Hg$_{3}$AsS$_{4}$Br [P6$_{3}$mc]
functional: LDA
lattice constant a: 7.380 Å
lattice constant c: 8.935 Å
experiment: a = 7.43, c = 9.364 Å (hexagonal)

orthorhombic lithium indium disulfide
functional: PBEsol
lattice constant a: 6.894 Å
lattice constant b: 8.040 Å
lattice constant c: 6.485 Å
experiment: a = 6.887, b = 8.05, c = 6.474 Å (diffraction, on the paper's own axes)